compound, space group, functional, remark, result, experiment
FePS3, C2/m, Boltzmann equation in r2SCAN+rVV10, without scattering by spins, "κph anisotropy ratio (max/min, 300 K, r2SCAN-BTE) 2.24; worst-direction phonon thermal conductivity kph at 300 K (Boltzmann transport, r2SCAN) 1.32 W/m·K; direction-averaged lattice thermal conductivity κL at 300 K from dispersion-corrected r2SCAN 2.4 W/m·K", "thermal conductivity = 2.7 W/(m K) (single crystal, in the basal plane, 300 K, time-resolved magneto-optical Kerr effect)"
SrZr2N3, P-3m1, "r2SCAN, from the optical spectrum", -, intraband plasma energy ħω_p 4.35 eV, -
MgTi4S7, P-3m1, r2SCAN+rVV10, the magnetic order is undecided, largest local moment 0.70 μ_B; saturation magnetic polarisation Js 0.00 T; absolute value of the spin polarization at EF 0.00 %; min(E_non-FM) − EFM -3 meV per magnetic atom, -
hexagonal HfZrSe₂, No. 187, r2SCAN+rVV10, -, D_calc 8.96 g/cm^3; cohesive energy 5.72 eV atom⁻¹; N(EF) 0.173 per eV per atom, -